DFT results

According to DFT (PBEsol), In2Ga8As5Sb5 (Cm) (-1% biaxial strain in the (001) plane) has a lattice parameter a of 34.23 Å, a b lattice parameter of 4.190 Å, a lattice constant c of 7.370 Å, a ρ of 5.575 g/cm^3, an average nearest-neighbor distance ⟨d_NN⟩ of 2.512 Å and a smallest first-neighbour distance of arsenic of 2.417 Å.

According to DFT-LDA, PdPtNi2O4 (#12) has a lattice parameter a of 11.91 Å, a b lattice parameter of 2.813 Å, a lattice constant c of 4.902 Å, a ρ of 9.855 g/cm^3, an average nearest-neighbor distance ⟨d_NN⟩ of 1.917 Å and a β angle of the conventional unit cell of 97.89 degrees.

At the DFT (r2SCAN) level, LiZrZn2 (#225) (at 2 GPa) shows a lattice parameter a of 6.344 Å, a ρ of 5.957 g/cm^3, an average nearest-neighbor distance ⟨d_NN⟩ of 2.747 Å and a Zn-site bond length averaged over the 8 nearest neighbours of 2.747 Å.

According to DFT (PBEsol), BeO (P42/mnm) has a lattice parameter a of 4.614 Å, a lattice constant c of 2.690 Å, a ρ of 2.901 g/cm^3, an average nearest-neighbor distance ⟨d_NN⟩ of 1.618 Å, a smallest first-neighbour distance of oxygen of 1.618 Å and a longest O–neighbour distance in the first coordination sphere of 1.673 Å. When it is measured, a = 4.75, c = 2.47 Å (diffraction) and the density is 2.69 g/cm³ (rutile, high-temperature form, above about 2050 C).

According to DFT (PBE), YTaO4 (#115) has a lattice parameter a of 3.592 Å, a lattice constant c of 5.433 Å, a ρ of 7.910 g/cm^3, an average nearest-neighbor distance ⟨d_NN⟩ of 2.105 Å and a minimum distance from Ta to any other atom of 2.028 Å. Experiment gives YTaO4 (phase not stated) a density of 7.5 g/cm³ (Nb-activated phosphor).

At the DFT (r2SCAN) level, Na3V6N11 (#100) shows a lattice parameter a of 10.44 Å, a lattice constant c of 5.097 Å, a ρ of 3.160 g/cm^3, an average nearest-neighbor distance ⟨d_NN⟩ of 1.907 Å, a smallest first-neighbour distance of nitrogen of 1.759 Å and a longest N–neighbour distance in the first coordination sphere of 1.866 Å.

According to DFT (PBEsol), MnFe3B4 (Pm) (-1% biaxial strain in the (001) plane) has a lattice parameter a of 3.964 Å, a b lattice parameter of 2.922 Å, a lattice constant c of 5.409 Å, a ρ of 7.042 g/cm^3, an average nearest-neighbor distance ⟨d_NN⟩ of 1.952 Å and a smallest first-neighbour distance of iron of 2.117 Å.

According to DFT (PBEsol), LuLaRu6Si4 (#191) (at 3 GPa) has a lattice parameter a of 5.486 Å, a lattice constant c of 7.246 Å, a ρ of 9.080 g/cm^3 and an average nearest-neighbor distance ⟨d_NN⟩ of 2.525 Å.

At the rev-vdW-DF2 level, B6N5P (Cm) shows a lattice parameter a of 13.14 Å, a b lattice parameter of 2.575 Å, a lattice constant c of 8.395 Å, a ρ of 2.118 g/cm^3, an average nearest-neighbor distance ⟨d_NN⟩ of 1.483 Å and a β angle of the conventional unit cell of 113.7 degrees.

At the DFT (PBE) level, RuCoPdNi (#47) ((001) plane strained biaxially by +3%) shows a lattice parameter a of 3.644 Å, a b lattice parameter of 3.888 Å, a lattice constant c of 3.773 Å, a ρ of 10.10 g/cm^3, an average nearest-neighbor distance ⟨d_NN⟩ of 2.622 Å and a smallest first-neighbour distance of nickel of 2.622 Å.

According to DFT-LDA, InGaAl2O6 (#8) (+0.5% strain applied along the [001] axis) has a lattice parameter a of 11.30 Å, a b lattice parameter of 2.983 Å, a lattice constant c of 6.208 Å, a ρ of 5.503 g/cm^3, an average nearest-neighbor distance ⟨d_NN⟩ of 1.871 Å and a smallest first-neighbour distance of aluminum of 1.741 Å.

According to DFT (r2SCAN), HfNbTi2Si4 (#47) has a lattice parameter a of 3.643 Å, a b lattice parameter of 4.524 Å, a lattice constant c of 7.559 Å, a ρ of 6.390 g/cm^3, an average nearest-neighbor distance ⟨d_NN⟩ of 2.599 Å and a smallest first-neighbour distance of niobium of 2.669 Å.